LiAlSe2 (lithium aluminum selenide) in Pna2_1; HSE06 with spin-orbit coupling; theoretical E_gap 4.08 eV; vs lab value: band gap 3.6 eV (powder, optical band gap)
SmCuTh2N4 (samarium copper thorium nitride) in P-3m1; r²SCAN; atomic volume 17.4 Å³/atom
Na3TaSe4 in I-43m; r²SCAN; formation energy from the elements -1.16 eV per atom
Mg5ZnAs4 in P3m1; HSE; theoretical E_gap 1.22 eV
Mg(HF)2(BF4)2 in P2_1/c, orbitals: B F H Mg; r2SCAN+rVV10; theoretical monolayer Eg,dir − Eg 0.00 eV; monolayer ionization potential 10.17 eV; vacuum potential step across an isolated monolayer 0.00 eV; theoretical Eg(monolayer) − Eg(bulk) 0.35 eV; total magnetic moment per area of an isolated single layer 0 μB per nm²
Li2MoN2 (lithium molybdenum nitride) in R3m; r²SCAN; formation energy from the elements -0.72 eV per atom
HgSi2O4Cl2 in R-3m; HSE; theoretical minimum direct energy gap 4.66 eV
K3TlS2 in Pn-3m; r²SCAN; formation energy from the elements -1.03 eV per atom
Sc4Be3Ge4 (scandium beryllium germanide) in Pmm2; r²SCAN; formation energy from the elements -0.64 eV per atom
Cs2BaI4 (cesium barium iodide) in Pbam, treated as non-magnetic; GGA-PBE; theoretical E_gap 3.86 eV
RaBa3Nb2O9 (radium barium niobium oxide) in P321; r²SCAN; total magnetic moment per atom 0.00 Bohr magnetons per atom
BaSr2Cl6 (barium strontium chloride) in I4/mmm; r²SCAN; bulk modulus 36 GPa
FeCrO4 (iron chromium oxide) in I4_1md; r2SCAN+U; formation energy from the elements -1.64 eV per atom
FeSeBr7 in Pc; r2SCAN+rVV10; ρ_calc 3.84 g/cc; signed distance to the hull of all other phases (positive above) 1 meV atom⁻¹; atomisation energy per atom 2.39 eV per atom
SrMnCl4 in I41/a, u: 5.7, double counting: following, kelvin: 600; PBEsol+DMFT at 600 K with U = 5.7 eV; magnetic-ion contribution to the states at the poorer edge of the DMFT gap (0 if there is no gap or a wide band sets it) 51 %
CeIr6Sb (cerium iridium antimonide) in Fm-3m; r²SCAN; formation energy from the elements -0.20 eV per atom